At the PET-OMat-S (machine-learned potential) level, rhombohedral HgGeO3 (R32) (under an applied pressure of 12 GPa) shows a mean atomic volume of 11.4 Å^3/atom.
At the SevenNet-0 (machine-learned potential) level, monoclinic Ge2Bi2Te5 (Cm) shows a mean atomic volume of 33.7 Å^3/atom.
At the r2SCAN meta-GGA level, trigonal HgCdBeSe3 (P3m1) shows a mean atomic volume of 24.9 Å^3/atom.
According to PET-MAD-S 1.6 (machine-learned potential), cubic bismuth monoselenide (Fm-3m) has a mean atomic volume of 28.8 Å^3/atom. In experiments on it, the volume is 26.87 Å³/atom (diffraction).
According to PBE+U, monoclinic VBa2OF6 (Cc) has a mean atomic volume of 15.9 Å^3/atom.
At the DFT (PBEsol) level, tetragonal NbHfPb2O6 (P4/mmm) ((100) plane strained biaxially by +1.5%) shows a mean atomic volume of 13.8 Å^3/atom.
At the DFT (PBE) level, hexagonal dinickel silicide shows a mean atomic volume of 11.0 Å^3/atom. Experiment gives it a volume of 10.51 Å³/atom (diffraction).
At the WC level, L10 CoPt (P4/mmm) shows a mean atomic volume of 13.0 Å^3/atom. In experiments on it, the volume is 13.34 Å³/atom (diffraction).
At the DFT (PBE) level, orthorhombic Al2B2N3Sb (Amm2) shows a mean atomic volume of 14.5 Å^3/atom.
According to DFT (PBE), cubic CdBa (Pm-3m) has a mean atomic volume of 38.8 Å^3/atom.
At the PET-OMAD-S (machine-learned potential) level, tetragonal Cu2CaO2 (I41/amd) shows a mean atomic volume of 12.8 Å^3/atom.
At the DFT (PBE) level, tetragonal SnBrCl (P4/nmm) shows a mean atomic volume of 30.4 Å^3/atom.
According to DFT-LDA, tetragonal cadmium diarsenide (I4122) has a mean atomic volume of 24.1 Å^3/atom.
According to PBEsol+U+D3, delafossite silver aluminum oxide (R-3m) has a mean atomic volume of 10.9 Å^3/atom. Experiment gives AgAlO2 (P63/mmc) a volume of 11.09 Å³/atom (diffraction).
According to SevenNet-0 (machine-learned potential), tetragonal ordered W0.75Mo0.25O3 (P4mm) (under an applied pressure of 8 GPa) has a mean atomic volume of 13.9 Å^3/atom.
According to PBE+D3(BJ), hexagonal GaBNSb (P-6m2) has a mean atomic volume of 18.3 Å^3/atom.